Simulation summary

1. MgCd2Zn2S5 (space group Imm2), +1% isotropic strain within the (001) plane: DFT-r2SCAN mean atomic volume 22.5 Å³/atom
2. NaBaSF (space group P4/nmm), +1.2% uniaxial strain parallel to [001]: DFT-r2SCAN (remark: without LO-TO splitting) highest Γ-point phonon frequency 321 1/cm
3. GaAl3N3As (space group Pm): r²SCAN+D4 electronic density of states near the Fermi level (within about 0.2 eV) 0.043 states/eV per atom
4. Be4MgSe4Te (space group Imm2): DFT-r2SCAN E_f -0.88 eV per atom
5. AgLiSn2Br6 (space group R3), in the unit cell of NaLiSn2Br6: r²SCAN+D3(BJ)-ATM (remark: without LO-TO splitting) highest Γ-point phonon frequency 215 1/cm
6. Sr2Ca2Pb2P2BiSb (space group Cm): PET-OMAD-S (machine-learned potential) Voigt–Reuss–Hill shear modulus 6.09 GPa, Young's modulus (Voigt–Reuss–Hill average) 16.94 GPa, Poisson's ratio (Hill) 0.392, longitudinal wave speed cL in a polycrystal 2.448 km/s, polycrystalline shear wave velocity 1.034 km/s, elastic Debye temperature θD 110.8 K
7. 2H-tungsten ditelluride (space group P63/mmc), +2% uniaxial strain parallel to [0001]: DFT-HSE06 calculated band gap Eg 1.28 eV [experimental value: WTe2 (6-layer polytype, Pmn21): band gap = 0.03 eV (film, doped, 2 layers, 10 K, ARPES)]
8. Be4TeSe3 (space group Amm2): DD-r²SCANH calculated band gap Eg 3.63 eV
9. In4GaAlN6 (space group P3m1): PET-OMAD-S+D3(BJ) (machine-learned potential) (remark: without LO-TO splitting) highest Γ-point phonon frequency 755 1/cm
10. antiperovskite Ca3SnO (space group Pm-3m), -4.5% uniaxial strain along [111]: r²SCAN+SOC mean atomic volume 21.8 Å³/atom [experimental value: unstrained Ca3SnO (Pm-3m): volume = 22.59 Å³/atom (diffraction)]
11. gadolinium oxysulfide (Gd2O2S) (space group P-3m1), in the unit cell of Er2O2S: HISS maximum atom-resolved spin moment 6.848 μB [experimental value: unstrained Gd2O2S (P-3m1): ordered moment = 6.78 μB (powder, for Gd, 1.8 K, magnetisation plateau above 12 T)]
12. Ta2Rh (space group I4/mcm): DFT (LDA) E_f -0.29 eV per atom